Calculated properties

Crystal, Space group, System, measured, Theory, Remark, Result
SrSnTi2O6, Fm-3m, -, -, SevenNet-0 (machine-learned potential), -, longitudinal speed of sound in a polycrystal 7.293 km/s; transverse speed of sound in a polycrystal 4.064 km/s; elastic Debye temperature 583.8 K
BiSbSeTe₂, No. 44, -, -, r2SCAN, -, lattice constant a 4.285 Å; lattice constant b 6.291 Å; lattice constant c 23.16 Å; density 7.075 g/cm³; mean distance to the nearest neighbour 2.994 Å
CoAuSi₂ (cobalt gold silicide), No. 31, -, -, MACE-MPA-0 (machine-learned potential), -, volume 14.1 Å³/atom
Rb-Li-Au compound RbLiAu₂, No. 123, at 8 gigapascals, -, PBE+D3(BJ), -, density of states within about 0.2 eV of the Fermi level 0.236 states/eV per atom
Nb-Mo-Cu-Al compound NbMoCu₃Al₃, No. 6, -, -, PET-MAD-S 1.6 (machine-learned potential), without LO-TO splitting, top optical phonon 373 cm-1
Li₃FeN₂ (lithium iron nitride), No. 72, shear strain of +1.8% between the [001] and [100] directions, -, RPBE, -, density of states within about 0.4 eV of the Fermi level 0.351 states/eV per atom; spin polarisation near the Fermi level -40.04 %; largest spin moment on one atom 0.830 μB
ReSSe, No. 164, (0001) in-plane biaxial strain of +2%, -, LDA, -, density of states within about 0.2 eV of the Fermi level 0.692 states/eV per atom
BAlP2, P-4m2, +1.5% shear strain between [110] and [001], -, HSE06@PBE, -, calculated smallest direct gap 1.459 eV
GaInNSb, No. 123, -, -, PET-OMat-S (machine-learned potential), -, shear modulus (Hill average) 33.91 GPa; Young's modulus (Hill average) 87.74 GPa; Poisson's ratio (Hill average) 0.294; longitudinal speed of sound in a polycrystal 4.077 km/s; transverse speed of sound in a polycrystal 2.204 km/s; elastic Debye temperature 274.2 K
TiMo2, I4/mmm, -, -, PET-OMat-S (machine-learned potential), without LO-TO splitting, top optical phonon 252 cm-1
antiperovskite Ti₃InN, -, uniaxial strain ε = +1.5% along [110], -, vdW-DF-cx, -, "energy relative to the unstrained cell 0.205 meV/atom; uniaxial stress, positive in tension 0.824 GPa"
Na₂SnCl₆ (sodium tin chloride), No. 128, -, -, PBE, -, energy of formation -1.34 eV/atom
W₃MoO₁₂ (tungsten molybdenum oxide), No. 75, "-3% (100) biaxial strain, out-of-plane dimension fixed", -, PBEsol, -, lowest optical phonon at the zone centre (negative if imaginary) -194.8 cm⁻¹
Ti4AlN3, P63/mmc, +1% biaxial strain in the (0001) plane, "unstrained Ti4AlN3 (P63/mmc): highest zone-centre phonon = 592 cm⁻¹ (300 K, Raman scattering)", GFN1-xTB (tight binding), without LO-TO splitting, top optical phonon 474 cm-1
SrW₆O₁₈ (strontium tungsten oxide), No. 191, -, -, PET-MAD-S 1.6 (machine-learned potential), -, volume 14.4 Å³/atom
BaS, P63/mmc, started as wurtzite, BaS (Fm-3m): volume = 32.58 Å³/atom (diffraction), PBEsol, -, volume 38.5 Å³/atom
beta-Ga₂O₃, -, (001) in-plane biaxial strain of -1.2%, -, MACE-MPA-0+D3(BJ) (machine-learned potential), -, "energy relative to the unstrained cell 3.096 meV/atom; mean in-plane stress, positive in tension -3.873 GPa"
Co-Fe compound CoFe, No. 187, (0001) in-plane biaxial strain of -1.5%, "unstrained CoFe (CuZn type, Pm-3m): saturation moment per atom = 2.35 μB (0 K, ordered state)", r2SCAN, -, net moment 2.30 μB/atom
In₂Ga₃YN₆ (indium gallium yttrium nitride), No. 156, "+1.5% (0001) biaxial strain, out-of-plane dimension fixed", -, PET-MAD-S 1.6+D3(BJ) (machine-learned potential), -, "energy relative to the unstrained cell 6.375 meV/atom; mean in-plane stress, positive in tension 4.791 GPa"
Cd₅OSe₄, No. 139, -, -, PBEsol, -, density of states within about 0.2 eV of the Fermi level 0.099 states/eV per atom
Sn3Ge3N8, R3, +1.6% biaxial strain in the (0001) plane, -, PBE, -, strain normal to the (0001) plane -0.788 %
Nb₅CN₄, No. 166, at 10 gigapascals, -, PET-MAD-S 1.6 (machine-learned potential), -, volume 10.6 Å³/atom
Sn₃Si₅ (tin silicide), No. 215, uniaxial strain ε = -1.2% along [111], -, GFN1-xTB (tight binding), -, lowest optical phonon at the zone centre (negative if imaginary) 25.45 cm⁻¹
LiCoZr₂F₁₁ (lithium cobalt zirconium fluoride), No. 12, -, -, PBE+U, -, lattice constant a 8.950 Å; lattice constant b 6.659 Å; lattice constant c 7.895 Å; β of the conventional cell 117.0 °
delta-NbN, -, -, "bulk modulus = 292 GPa (single crystal, from measured single-crystal elastic constants)", vdW-DF-cx, -, bulk modulus 322 GPa
cubic SrZrO₃, No. 221, -, SrZrO3 (Pnma): formation enthalpy = -422.6 kcal/mol (298 K), LDA, -, energy of formation -3.83 eV/atom
Y₂Fe₃Ge₅ (yttrium iron germanide), No. 72, -, -, PBE, -, net moment 0.20 μB/atom
CdSiAsI, No. 156, -, -, MS2, doubtful, density of states within about 0.2 eV of the Fermi level 0.126 states/eV per atom
Rb₂KVF₆ (rubidium potassium vanadium fluoride), No. 225, uniaxial strain ε = -1.2% along [111], -, PBEsol, -, "density of states within about 0.2 eV of the Fermi level 0.754 states/eV per atom; spin polarisation near the Fermi level 100 %; largest spin moment on one atom 1.841 μB; energy relative to the unstrained cell 0.236 meV/atom; uniaxial stress, positive in tension -0.295 GPa"
ilmenite-type ZnSiO₃, No. 148, -, "a = 4.746, c = 13.757 Å (ilmenite), density = 5.253 g/cm³ (ilmenite, X-ray density, powder X-ray diffraction)", PBE, -, lattice constant a 4.804 Å; lattice constant c 14.00 Å; density 5.039 g/cm³; mean distance to the nearest neighbour 1.833 Å; shortest distance from Zn to its first shell of neighbours 1.992 Å; longest distance from Zn to its first shell of neighbours 1.992 Å
ScCu2GaO4, P-31m, -, -, LDA, doubtful: it includes the strain energy of another functional's geometry, energy of formation -2.10 eV/atom
Co-Al compound Co₂Al₅, No. 194, "+2.4% (0001) biaxial strain, out-of-plane dimension fixed", -, WC, -, calculated band gap 0.00 eV